Computed values

SevenNet-l3i5 (machine-learned potential) predicts that hexagonal ordered In$_{0.25}$Sc$_{0.75}$N [P-6m2] has a V/N of 14.0 A^3/atom. SevenNet-l3i5 (machine-learned potential) predicts that Ge3Si5 [Cm] (at 2 GPa) has a V/N of 21.1 A^3/atom. In experiments on Pd3P (Pnma), the volume is 14.35 Å³/atom (diffraction). DFT-LDA gives tetragonal Pd$_3$P [I-4] a V/N of 13.7 A^3/atom. SevenNet-0 (machine-learned potential) gives hexagonal ordered Ba$_{0.5}$Sr$_{0.5}$ZrS$_3$ [P-6m2] a V/N of 25.5 A^3/atom. In the lab, unstrained PtS2 (P-3m1) shows a volume of 18.26 Å³/atom (diffraction). PET-MAD-S 1.6+D3(BJ) (machine-learned potential) predicts that trigonal platinum disulfide (PtS$_2$) [P-3m1] (biaxial ε$_∥$ = +2%, (0001) plane) (remark: doubtful: it relaxed to a cell whose proportions differ from the given one's by over 8%) has a V/N of 18.7 A^3/atom. rev-vdW-DF2 gives rhombohedral ordered Si$_{3.5}$Ge$_{1.5}$C$_2$ [R3m] (under an applied pressure of 6 GPa) a V/N of 13.6 A^3/atom. DFT (PBEsol) predicts that Li2TiSiO5 [P4/nmm] (+1.5% biaxial strain in the (001) plane) has a V/N of 10.2 A^3/atom. As measured, HfGeO4 (I41/a) at ambient pressure has a volume of 10.34 Å³/atom (diffraction). DFT (PBEsol) gives tetragonal hafnium germanate (HfGeO$_4$) [I4$_1$/a] (under an applied pressure of 20 GPa) a V/N of 9.5 A^3/atom. PBE+D3(BJ) predicts that monoclinic ZrTi$_2$SnTe$_8$ [C2/m] (-1.5% [010] uniaxial strain) has a V/N of 27.9 A^3/atom. PET-OMat-S (machine-learned potential) gives monoclinic YSc$_5$N$_6$ [C2/m] a V/N of 12.1 A^3/atom. PET-OMat-S+D3(BJ) (machine-learned potential) predicts that monoclinic Cd$_2$Ti$_2$P$_3$Cl$_3$ [C2/m] has a V/N of 20.5 A^3/atom. Experiment gives WO3 (P4/ncc) a volume of 13.74 Å³/atom (diffraction). MACE-MPA-0 (machine-learned potential) predicts that alpha-tungsten(VI) oxide [P4/ncc] has a V/N of 14.4 A^3/atom. DFT (PBE) gives monoclinic Pt$_3$NiGe$_2$Si$_2$ [Pm] a V/N of 15.5 A^3/atom. Experiment gives unstrained LiLaTiO4 (P4/nmm) a volume of 12.28 Å³/atom (diffraction). PET-OMAD-S (machine-learned potential) predicts that Ruddlesden–Popper LiLaTiO$_4$ (biaxial ε$_∥$ = -1.5%, (001) plane) (remark: doubtful: it relaxed to a cell whose proportions differ from the given one's by over 8%) has a V/N of 11.7 A^3/atom. MACE-MPA-0 (machine-learned potential) gives trigonal Hf$_5$VCN$_5$ [P3m1] (under an applied pressure of 8 GPa) a V/N of 11.0 A^3/atom. SevenNet-0 (machine-learned potential) predicts that Mn2OSe [R-3m] has a V/N of 15.5 A^3/atom. DFT (PBEsol) predicts that cubic HfNiGe [F-43m] (biaxial ε$_∥$ = +2%, (001) plane) has a V/N of 16.5 A^3/atom. MACE-MPA-0 (machine-learned potential) gives tetragonal Re$_2$MoO$_9$ [P4/mmm] (-3% [110] uniaxial strain) a V/N of 13.7 A^3/atom. DFT-LDA gives orthorhombic In$_3$P$_2$As [Imm2] a V/N of 25.4 A^3/atom. PET-OMat-S+D3(BJ) (machine-learned potential) gives cubic Ca$_3$AsCl$_3$ [Pm-3m] a V/N of 26.5 A^3/atom. optB88-vdW predicts that rhombohedral magnesium metastannate (MgSnO$_3$) [R3m] (biaxial ε$_∥$ = +1%, (0001) plane) has a V/N of 14.0 A^3/atom. As measured, WP (Pnma) has a volume of 14.39 Å³/atom (diffraction). r2SCAN meta-GGA predicts that hexagonal tungsten phosphide (WP) [P6$_3$mc] has a V/N of 16.4 A^3/atom. optB88-vdW gives Cs2PtI3F3 [Fmm2] a V/N of 32.6 A^3/atom. rev-vdW-DF2 gives monoclinic CrNiAs$_2$Se$_6$ [C2] (under an applied pressure of 4 GPa) a V/N of 20.2 A^3/atom.